Simulation summary

Cs3InF4 [R3m] / SevenNet-l3i5 (machine-learned potential) / atomic volume 28.7 Å3/atom
Sn2CdTe3 [C2/c] / DFT (r2SCAN) / D_calc 6.571 g/cm^3 / average nearest-neighbor distance 3.090 Å / lattice constant a 7.636 Å / unit cell dimension b 13.36 Å / lattice parameter c 7.690 Å / ∠(a, c) of the conventional cell 109.3 °
La3RuSi [Pm-3m, no. 221] / DFT (r2SCAN) / atomic volume 30.9 Å3/atom
Sr2RuBiO6 [Fm-3m, no. 225] / MACE-MPA-0 (machine-learned potential) / formation energy -1.89 eV atom⁻¹
fluorite-type PtSn2 [Fm-3m], +6.75% shear strain between [110] and [001] / rSCAN / density of electronic states g(E) within roughly 0.2 eV on either side of the Fermi level 0.335 states/eV per atom / ⟨vF⟩ 8.704 10⁵ m/s / E(ε) − E(0) 8.868 meV atom⁻¹ / shearing stress 1.864 GPa
Y3Au2Ag3 [P-62m, no. 189], +1% strain applied along the [11-20] axis / MS-PBEl / computed band gap 0.00 eV
LaHgSbS [R-3m, no. 166], biaxially strained by -3.6% in the (0001) plane / LDA (VWN) / computed band gap 0.00 eV
Zr2PtPd [P21/m, no. 11], with the lattice vectors of Zr2PtNi / DFT-PBEsol / computed band gap 0.00 eV
ordered CrSCl0.5I0.5 [Pmm2, no. 25] / r²SCAN+rVV10 / atomic volume 22.8 Å3/atom
PdFe15 [Pm-3m] / OFR2 / net magnetization 2.32 Bohr magnetons per atom
beta-germanium nitride [P63/m, no. 176], biaxially strained by +3% in the (11-20) plane / DFT (r2SCAN) / computed band gap 2.12 eV
VSnS2Se2 [P-3m1, no. 164] / r²SCAN+rVV10 / atomic volume 22.0 Å3/atom
AuAgS4 [P2/c, no. 13] / DFT-PBEsol (remark: doubtful: the gap is so narrow that the bands may be inverted) / orientationally averaged effective hole mass (harmonic average) 0.502 m0
TiNiPt2AlGa [Pmm2], Pmm2 order with 100% unlike pairs / hybrid DFT (HSE06) / computed band gap 0.00 eV
Ga8Te5Se3 [Pm], Pm order with 19% unlike pairs / r²SCAN+D3(BJ) / formation energy -0.49 eV atom⁻¹
B6As5Sb [Cm, no. 8], biaxially strained by -2% in the (001) plane / hybrid DFT (HSE06) / longest As–neighbour distance in the first coordination sphere 2.094 Å / out-of-plane strain ε⊥ for the (001) orientation 0.926 %
HfRuBr6 [P-31m, no. 162], with the lattice vectors of HfRuI6 / DFT (LDA) / computed Eg^dir 1.406 eV
Pb3Hg2S4Te [R3m, no. 160] / DFT-PBEsol / formation energy -0.32 eV atom⁻¹
Ni2In-type strontium fluoride [P63/mmc, no. 194], under 12 GPa pressure / PET-OMat-S (machine-learned potential) / atomic volume 12.8 Å3/atom; vs experiment: SrF2 (Fm-3m) at ambient pressure: volume 16.26 Å³/atom (diffraction)
CuPt-ordered In2AsSb [R3m], at 4 GPa / DFT (LDA) / density of electronic states g(E) within roughly 0.2 eV on either side of the Fermi level 0.036 states/eV per atom
ordered MgHf0.5Zr0.5N2 [P2/m, no. 10] / rev-vdW-DF2 (remark: doubtful: it includes the strain energy of another functional's geometry) / formation energy -1.62 eV atom⁻¹
C4H9P7 [P21/m, no. 11] / revPBE0 / computed Eg^dir 3.045 eV
ordered KZr0.5Ti0.5O3 [Cm, no. 8], +1.6% uniaxial deformation along [100], cell otherwise fixed / hybrid DFT (HSE06) / average nearest-neighbor distance 1.967 Å / minimum distance from O to its nearest neighbors 1.439 Å / longest O–neighbour distance in the first coordination sphere 2.133 Å
Cs3RuO4 [I4/mmm, no. 139] / PET-OMat-S (machine-learned potential) / frequency of the lowest Γ-point optical mode (negative values denote imaginary frequencies) -92.13 cm-1
Y2MnCu4As3 [P-4m2, no. 115] / DFT-PBEsol / formation energy -0.50 eV atom⁻¹
C6H8I4Hg2N2 [P-1, no. 2], under 2 GPa pressure / DFT (LDA) / computed band gap 1.73 eV
Pb3O4 [Pbam], at 9 GPa / hybrid DFT (HSE06) (remark: doubtful) / electron band mass 0.44 m0
In4BaAs2 [R-3m, no. 166] / r²SCAN+rVV10 / density of electronic states g(E) within roughly 0.2 eV on either side of the Fermi level 0.445 states/eV per atom
orthorhombic strontium molybdate(IV) / OFR2 (remark: doubtful) / density of electronic states g(E) within roughly 0.2 eV on either side of the Fermi level 0.398 states/eV per atom
Ni2S [Cmcm, no. 63] / hybrid DFT (HSE06) / density of electronic states g(E) within roughly 0.2 eV on either side of the Fermi level 0.490 states/eV per atom
BiSb5Te9 [P3m1, no. 156] / r²SCAN+D3(BJ) / compression modulus 31 GPa
WIrCoCu [F-43m], at 4 GPa / DFT (LDA) / net magnetization 0.22 Bohr magnetons per atom